Computed values

compound & symmetry & case & expt. & theory & remark & average volume per atom [Å^3/atom] \\
\hline
ZrSiC2 & P63mc & -2.4% equibiaxial strain in (0001) & - & PET-OMAD-S+D3(BJ) (machine-learned potential) & - & 12.5 \\
AgLaTiO4 & I4mm & - & AgLaTiO4 (P4/nmm): volume 13.31 Å³/atom (diffraction) & SevenNet-l3i5 (machine-learned potential) & - & 13.4 \\
BaZrAu4Al4 & P4mm & - & - & PET-OMat-S (machine-learned potential) & - & 20.8 \\
ZnTe & F-43m & - & volume 28.22 Å³/atom (diffraction) & DFT-r2SCAN & - & 28.3 \\
Sb2Te2S & R3m & - & - & RPBE+D3 & - & 29.9 \\
KLaHfTiO6 & Pmm2 & - & - & MACE-MPA-0 (machine-learned potential) & - & 13.3 \\
LiRuGa2 & Fm-3m & - & volume 14.03 Å³/atom (diffraction) & DFT-r2SCAN & - & 13.5 \\
ZnAl & R-3m & - & - & DFT-PBE & - & 15.9 \\
AuHgSn8 & C222 & under uniaxial strain of +0.8% in the [100] direction & - & DFT-PBE & - & 27.4 \\
LiInC12 & P6/mmm & - & - & DFT-PBE & doubtful: it relaxed to a cell whose proportions differ from the given one's by over 8% & 12.4 \\
YSc4Al2N7 & I4mm & -2.4% biaxial strain in the (100) plane & - & SevenNet-l3i5 (machine-learned potential) & - & 11.0 \\
ordered In0.125Al0.875N & P4/mmm & +1% equibiaxial strain in (001) & - & PET-MAD-S 1.6 (machine-learned potential) & - & 9.1 \\
L12 Pt3Cd & - & - & - & DFT-PBE & - & 16.5 \\
BaPbTi2O6 & Amm2 & - & - & DFT-PBE & doubtful: it relaxed to a cell whose proportions differ from the given one's by over 8% & 13.9 \\
In3P2As & P3m1 & - & - & DFT-r2SCAN & - & 26.6 \\
HfSnO4 & P-4m2 & at 3 GPa & - & DFT-r2SCAN & - & 11.1 \\